First-principles data

PBEsol predicts that a CaC2-type BaO₂(1 1 0) slab (16.0 Å thick) has a surface energy of 0.4 J/m².
PBEsol gives rhombohedral GeTe ((0001) biaxial strain, ε∥ = -1.6%) a calculated widest gap near the Fermi level of 0.206 eV and a calculated gap between filled and empty levels of 0.206 eV. When unstrained GeTe (R3m) is measured, the optical gap is 0.8 eV (crystalline, approximate absorption edge, probably Burstein-shifted above the true gap).
LDA predicts that an antimony atom occupying a germanium lattice site (Sb_Ge) (site 1 of 2) in GeSi₂N₄ (Pm) (site fraction 1/4) (remark: doubtful: the moment doesn't fit the electron count, so bands are partly filled on this k-mesh) has a net spin moment of the cell of 0.583 μB and a largest spin moment on one atom of 0.096 μB.
r2SCAN predicts that a VNbC₂(11-20) slab (P-6m2) (7.3 Å thick) has a surface energy of 2.5 J/m².
PBE+D3(BJ) gives a Mg₂AuCd(1 1 0) slab (Fm-3m) (9.4 Å thick) a density of states within about 0.2 eV of the Fermi level of 0.310 states/eV per atom.
PBE+D3(BJ) gives ordered BiBr₀.₅I₂.₅ (Cm) a hole mass (harmonic mean over directions) of 1.213 m_e, a shear modulus (Hill average) of 5.78 GPa, a Young's modulus (Hill average) of 14.69 GPa and a Poisson's ratio (Hill average) of 0.270.
optB88-vdW predicts that a neutral Ca interstitial in Ca2Mg4AsN3 (Cm) (50-atom cell, from the pure elements) (remark: doubtful: it includes the strain energy of another functional's geometry) has a formation energy of 2.3 eV.
PBE+D3(BJ) gives an InGa₄As₄Sb(11-20) slab (R3m) (8.3 Å thick) (remark: doubtful: it includes the strain energy of another functional's geometry) a surface energy of 0.7 J/m².
r²SCAN+D4 gives a neutral missing indium atom (v_In) in a sheet of ordered In₀.₅Ga₀.₅S (36-atom simulation cell) a calculated widest gap near the Fermi level of 1.774 eV and a calculated gap between filled and empty levels of 0.139 eV.
PBEsol predicts that a neutral missing tin atom (v_Sn) in ordered Sn₀.₇₅Si₀.₂₅O₂ (R-3) (24-atom simulation cell) (remark: doubtful) has a calculated widest gap near the Fermi level of 1.620 eV.
PET-MAD-S 1.6 (machine-learned potential) gives SrCdSbF (P4/nmm) a lowest optical phonon at the zone centre (negative if imaginary) of 57.06 cm⁻¹.
PBEsol gives YLuO₃ (R3c) a density of 7.494 g/cm³, a mean distance to the nearest neighbour of 2.183 Å, a lattice constant a of 5.683 Å and a mean distance from Y to its 6 nearest neighbours of 2.282 Å.
vdW-DF-cx gives a bismuth atom occupying a tin lattice site (Bi_Sn) (next to 3 Ge and 1 Sn) in Sn₃Ge₂Si (P3m1) (site fraction 1/12) a density of states within about 0.4 eV of the Fermi level of 0.149 states/eV per atom.
PBEsol predicts that a cadmium atom occupying a magnesium lattice site (Cd_Mg) (site 2 of 2) in ordered Sr₀.₅Ca₀.₅Mg₂ (P6₃mc) (x_Cd = 12.5%) has a lattice constant a of 6.268 Å, a lattice constant c of 9.967 Å, a mean distance from the doped site to its 6 nearest neighbours of 3.046 Å and a change in volume per atom of -2.564 %.
PET-OMat-S (machine-learned potential) predicts that InAlAsP (P3m1) has a volume of 25 Å³ per atom.
PBEsol gives a rock-salt HfC(1 1 0) slab (Fm-3m) (9.8 Å thick) a mean distance to the nearest neighbour of 2.213 Å, a distance between the film's outermost nuclei of 7.989 Å and a shortest distance between two atoms of 2.158 Å.
RPBE predicts that a MoCrSi₂(0 0 1) slab (P2₁) (4.7 Å thick) (remark: doubtful) has a work function of 3.8 eV.
PBE+D3(BJ) predicts that a copper atom occupying a mercury lattice site (Cu_Hg) (next to 4 Br) in HgBrI (P-4m2) (site fraction 1/8) (remark: doubtful: the moment doesn't fit the electron count, so bands are partly filled on this k-mesh) has a calculated widest gap near the Fermi level of 1.012 eV and a calculated gap between filled and empty levels of 0.000 eV. Experimentally, undoped HgBrI (alloy, Cmc21) has a band gap of 2.7 eV (approximate absorption edge from UV-vis diffuse reflectance).
LDA predicts that a sheet of Sb2O2BrI (P4mm) (1 layer) (remark: doubtful) has an ionization potential of 6.4 eV.
LDA gives HfNbC₂ (Pmmm) (+0.8% biaxial strain in the (100) plane ({110} of the parent cubic lattice)) a density of states within about 0.4 eV of the Fermi level of 0.288 states/eV per atom.
PBE gives a neutral Cd vacancy (site 1 of 4) in Cd2HgS3 (P3m1) (36-atom cell) a calculated widest gap near the Fermi level of 0.524 eV and a calculated gap between filled and empty levels of 0.000 eV.
LDA predicts that neutral interstitial arsenic (Asᵢ) in ordered InSb₀.₇₅As₀.₂₅ (P-43m) (32-atom simulation cell) (remark: doubtful) has a net spin moment of the cell of 0.239 μB and a largest spin moment on one atom of 0.067 μB.
PBE gives the (100) surface of RuCuAl4 (P4/nmm) (6.2 Å film) a mean distance to the nearest neighbour of 2.482 Å, a distance between the film's outermost nuclei of 4.304 Å and a shortest distance between two atoms of 2.464 Å.
PBEsol gives zinc-blende ZnS (F-43m) a calculated band gap of 2.1 eV. As measured, ZnS (F-43m) has a band gap of 3.54 eV (sphalerite, 298 K).
revTPSS gives a rock-salt MgO(1 1 0) slab (7.5 Å thick) an ionization potential of 4.6 eV. Experiment gives MgO (Fm-3m) an ionisation energy of 6.7 eV (MIES).
PBEsol predicts that a MnP-type ZrTe(0 1 0) slab (Pnma) (3.7 Å thick) has a mean distance to the nearest neighbour of 2.879 Å, a distance between the film's outermost nuclei of 2.767 Å and a shortest distance between two atoms of 2.879 Å.
PBE gives a Rb₂NiTe₂(0 1 0) slab (Immm) (12.3 Å thick) a surface energy of 0.3 J/m².
PET-MAD-S 1.6 (machine-learned potential) gives a tantalum atom occupying a titanium lattice site (Ta_Ti) (site 3 of 3) in VTi₃Si₄ (Pmmm) (site fraction 1/12) a substitution energy of 0.8 eV.
PBE gives Mg₈As₄Br₃Cl (R-3m) a density of 3.467 g/cm³, a mean distance to the nearest neighbour of 2.751 Å, a lattice constant a of 8.077 Å, a lattice constant c of 19.56 Å, a mean distance from Br to its 6 nearest neighbours of 3.085 Å and a mean distance from Cl to its 6 nearest neighbours of 3.074 Å.
PBEsol gives Hf₂Zr₂C₃N (R-3m) a density of states within about 0.4 eV of the Fermi level of 0.166 states/eV per atom.
PBEsol gives LaPtSb (F-43m) a volume of 26 Å³ per atom.
PBE predicts that a neutral missing selenium atom (v_Se) (site 3 of 4) in Hf₃TiS₄Se₄ (P3m1) (48-atom simulation cell) has a net spin moment of the cell of 2 μB and a largest spin moment on one atom of 0.724 μB.